{"compound": "cesium lithium beryllium oxide (CsLiBe2O3)", "space_group": "Cm, no. 8", "method": "HSE", "calculated least direct gap [eV]": 4.63}
{"compound": "K2Ag2GeSe4", "space_group": "Fddd", "method": "HSE", "calculated least direct gap [eV]": 2.10}
{"compound": "CuBS", "space_group": "R3m, no. 160", "method": "GGA-PBE", "calculated least direct gap [eV]": 0.51}
{"compound": "praseodymium magnesium oxide (Pr2MgO4)", "space_group": "Pbam, no. 55", "method": "HSE", "remark": "4f levels left out", "calculated least direct gap [eV]": 3.71}
{"compound": "IrPSe", "space_group": "P213, no. 198", "measured": "density = 10.3 g/cm³ (pyrite type, 298 K, ordered, X-ray density)", "method": "HSE06+D3", "calculated least direct gap [eV]": 2.84, "density [g/cm³]": 10.63, "energy above competing phases [meV/atom]": 14}
{"compound": "LiAsSe2", "space_group": "Pca21", "measured": "LiAsSe2 (Cc): band gap = 1.11 eV (powder)", "method": "HSE", "calculated least direct gap [eV]": 1.42}
{"compound": "LuAlO3", "space_group": "Imma", "method": "HSE", "calculated least direct gap [eV]": 6.29}
{"compound": "Pb2CdF6", "space_group": "P-3m1", "method": "HSE", "calculated least direct gap [eV]": 5.56}